Compound	Symmetry	System	experiment	Method	Result
(010) TiAsTe surface	Immm	-	-	r²SCAN+rVV10	work function 5.0 eV
Hf₃Pd₂In₃	P6̄2m	-	-	r²SCAN	shear modulus 49 GPa; Young's modulus 131 GPa
(201̄) La₃CoGe₃ surface	C2/m	spin polarisation off	-	PBEsol	work function 2.2 eV
Cu₄Sn₇S₁₆	R3m	-	Cu4Sn7S16 (rhombohedral, R-3m): band gap = 0.63 eV (powder, 300 K, UV-Vis diffuse reflectance); Cu4Sn7S16 (trigonal, R-3m): band gap = 0.8 eV, density = 4.697 g/cm³ (single crystal, calculated from X-ray cell)	HSE06	computed least direct gap 1.04 eV; computed band gap with spin-orbit coupling 0.99 eV; density 4.58 g/cm³; energy above competing phases 13 meV/atom